compound, symmetry, case, expt., method, mean atomic volume [Å³ per atom]
cadmium tin diphosphide, "R3m, no. 160", -, -, PBEsol, 25
HfSi₃C₄, "R3m, no. 160", -, -, PBEsol, 12
L12 Ni3Fe, Pm-3m, at 2.5 GPa, Ni3Fe (Pm-3m) at ambient pressure: volume = 11.14 Å³/atom (diffraction), EAM (force field), 10
Ga₅P₂As₃, "I4̄m2, no. 119", -, -, MACE-MPA-0 (machine-learned potential), 22
MnFeAs, "P6̄2m, no. 189", +2% isotropic strain within the (0001) plane, unstrained MnFeAs (P-62m): volume = 13.38 Å³/atom (diffraction), PBEsol, 13
RbAgGeF6, P3m1, -, -, PBE, 17
SnBi₄Te₇, "P3̄m1, no. 164", +1.5% isotropic strain within the (0001) plane, -, rev-vdW-DF2, 35
La₄Y₂O₉, "C2/m, no. 12", -1.5% isotropic strain within the (001) plane, -, PET-OMat-S (machine-learned potential), 15
RuIr, "Pm3̄m, no. 221", -, -, SevenNet-l3i5 (machine-learned potential), 14
α-cristobalite SiO2, P41212, -, volume = 14.35 Å³/atom (diffraction), PBE+D3(BJ), 14
Mg5ZnO6, Cmmm, -, -, optB88-vdW, 10
Hf₂ZrTi₃N₆, "Cm, no. 8", -1% isotropic strain within the (001) plane, -, MACE-MPA-0 (machine-learned potential), 11
hafnium(IV) oxide, "P4₂/nmc, no. 137", -, HfO2 (P21/c): volume = 11.53 Å³/atom (diffraction), LDA, 11
Au₃Ag₃Sn₂, "Amm2, no. 38", -3.6% isotropic strain within the (001) plane, -, PBE, 19
Ni2GeSi, Pmn21, -, -, PET-MAD-S 1.6 (machine-learned potential), 13
TiAs, F-43m, -, -, r2SCAN, 24